DFT results

## Mg2CdZnTe4 (P-4m2, no. 115), +3% (110) biaxial strain
LDA+U results
remark: doubtful
static ε_r: 9.8

## KNa4CuO2Se (P4/mmm, no. 123), +3% strain along [001], no Poisson relaxation
N12 results
computed minimum direct band gap: 1.653 eV

## YGaAl2N4 (Pmm2, no. 25), +2.4% uniaxial deformation along [010]
DFT (PBEsol) results
static ε_r: 11.4

## YAu2Zn3 (P6/mmm, no. 191), fixed YNi2Zn3 cell
DFT-LDA results
N(E) within ~0.2 eV of E_F: 0.419 states/eV per atom

## Ca3AlGa2Si2NbO14 (C2, no. 5)
r2SCAN meta-GGA results
remark: doubtful
average electron effective mass: 1.84 m0

## CaB2SiO6 (R-3, no. 148), +1% (11-20) biaxial strain
r2SCAN meta-GGA results
remark: without LO-TO splitting
highest phonon wavenumber at q = 0 (without LO–TO splitting): 1260 cm^-1

## ScWN3 (Pmc2_1, no. 26)
HSE06 hybrid DFT results
computed E_gap: 2.30 eV

## PbHfO3 (lead hafnium oxide) (R3m, no. 160)
DFT (PBEsol) results
lowest zone-centre optic mode frequency (negative when imaginary): 69.50 cm^-1

## IrGe (P6_3/mmc, no. 194)
rev-vdW-DF2 results
N(E) within ~0.4 eV of E_F: 0.408 states/eV per atom
highest Γ-point phonon frequency of the simulation cell: 220.0 cm^-1

## TiW2NbC4 (Pmm2)
MACE-MPA-0 (machine-learned potential) results
atomic volume: 10.6 Å^3/atom

## Y2H2ClI3 (P3m1, no. 156)
DFT-LDA results
formation energy from the elements: -1.70 eV/atom

## SnSiSSe3 (P3m1)
BEEF-vdW results
formation energy from the elements: -0.29 eV/atom

## Na2LiTaS4 (P-42m, no. 111), +1% uniaxial deformation along [100]
HSE06 hybrid DFT results
computed minimum direct band gap: 4.323 eV
strain energy: 0.281 meV per atom
uniaxial stress (tension positive): 0.245 GPa

## HgIn4As4S (R3m)
SevenNet-0+D3(BJ) (machine-learned potential) results
elastic constant C44: 14.77 GPa
VRH Poisson's ratio: 0.352
aggregate compressional wave velocity V_P: 3.521 km/s
polycrystalline transverse sound velocity: 1.682 km/s
θ_D from elastic constants: 185.5 K

## CdHgSe2 (P-4m2, no. 115)
DFT (PBEsol) results
computed E_gap: 0.00 eV

## FeSi-type RuGe
LAK results
computed minimum direct band gap: 0.363 eV
observed: band gap 0.15 eV (B20 cubic, ceramic, electrical resistivity)

## FrRb2Ag3As2 (R-3m, no. 166)
DD-r²SCANH results
computed minimum direct band gap: 2.288 eV

## P3Cl (Cmc2_1, no. 36)
r²SCAN+D3(BJ) results
remark: doubtful
a-axis length: 5.500 angstrom
lattice parameter c: 4.464 angstrom

## Ge3S2Se4 (P3m1, no. 156)
r²SCAN+D3(BJ) results
lowest zone-centre optic mode frequency (negative when imaginary): 20.69 cm^-1

## Sc3SiN (P4/mbm, no. 127)
r2SCAN meta-GGA results
formation energy from the elements: -1.27 eV/atom

## HfTaCu (P4/nmm, no. 129)
PET-MAD-S 1.6 (machine-learned potential) results
formation energy from the elements: -0.10 eV/atom

## Ta4GaAlC2 (P-6m2, no. 187)
DFT (PBEsol) results
remark: without LO-TO splitting
highest phonon wavenumber at q = 0 (without LO–TO splitting): 684 cm^-1

## TaIr (Pnma, no. 62)
r²SCAN+SOC results
remark: doubtful: it relaxed to a cell whose proportions differ from the given one's by over 8%
computed E_gap: 0.00 eV

## VFe (P2_1/m, no. 11)
DFT (PBEsol) results
remark: not the ground state; doubtful: the cells may differ in a second way, such as a distortion that only some of them made, so their differences needn't come from the stated change; without LO-TO splitting
highest phonon wavenumber at q = 0 (without LO–TO splitting): 323 cm^-1